{"compound": "Ag2CdP2S6", "system": "neutral P-on-S antisite in a sheet, 33-atom cell, from the pure elements", "method": "vdW-DF2", "remark": "doubtful: it includes the strain energy of another functional's geometry", "E_f [eV]": 1.85}
{"compound": "PdCr3N", "space_group": "No. 166", "system": "Pd-site Cu (Cu_Pd), 1-in-7 replacement", "method": "DFT (PBEsol)", "remark": "doubtful", "substitutional energy [eV]": 0.62}
{"compound": "Cu2FeSnS4", "space_group": "I-42m", "system": "Mn substituting for Cu, 1 in 8", "method": "BEEF-vdW", "remark": "not the ground state", "computed occupied-unoccupied gap [eV]": 0.000}
{"compound": "Nb4SiBi2", "system": "(100) film, about 10 Å thick, orientation given in the ordered crystal's axes, with vanadium in place of the outermost niobium", "method": "DFT (PBEsol)", "magnetization M [Bohr magnetons per atom]": 0.06}
{"compound": "alpha-GeTe", "space_group": "R3m", "experimental value": "band gap = 0.6 eV (distorted rock salt)", "method": "DFT (PBEsol)", "computed largest eigenvalue gap in the neighborhood of the Fermi level [eV]": 0.405, "computed occupied-unoccupied gap [eV]": 0.405}
{"compound": "wurtzite zinc telluride", "experimental value": "volume = 27.59 Å³/atom (diffraction)", "method": "Stillinger-Weber (force field)", "average volume per atom [Å³/atom]": 28.4}
{"compound": "MoHfV2O8", "space_group": "No. 35", "method": "PET-OMat-S (machine-learned potential)", "remark": "doubtful: it relaxed to a cell whose proportions differ from the given one's by over 8%; without LO-TO splitting", "ω_max(Γ) [1/cm]": 752}
{"compound": "Ir3Pt", "space_group": "I4/mmm", "system": "neutral C interstitial, 32-atom cell, Pt-rich", "method": "HSE06 hybrid DFT", "remark": "doubtful: it includes the strain energy of another functional's geometry", "E_f [eV]": 1.92}
{"compound": "AgRu4MoNb2", "space_group": "No. 123", "system": "neutral Ag-site vacancy (V_Ag), 32 atoms per supercell", "method": "HSE06 hybrid DFT", "near-Fermi-level density of states (DOS, window half-width ≈ 0.4 eV) [states/eV per atom]": 0.478}
{"compound": "MoW3O8", "space_group": "No. 8", "system": "neutral W-site vacancy (V_W) (site 3 of 3), 36 atoms per supercell", "method": "HSE06 hybrid DFT", "near-Fermi-level density of states (DOS, window half-width ≈ 0.4 eV) [states/eV per atom]": 0.073}
{"compound": "Al2In2Sc4ON7", "space_group": "No. 8", "system": "closely spaced dopants", "method": "HSE06 hybrid DFT", "remark": "doubtful: it includes the strain energy of another functional's geometry", "pair binding energy (negative = bound) [eV]": 0.352}
{"compound": "La13Zn2", "space_group": "P-1", "system": "Au substituting for Zn, 1 in 4", "method": "DFT (PBEsol)", "substitutional energy [eV]": -0.96}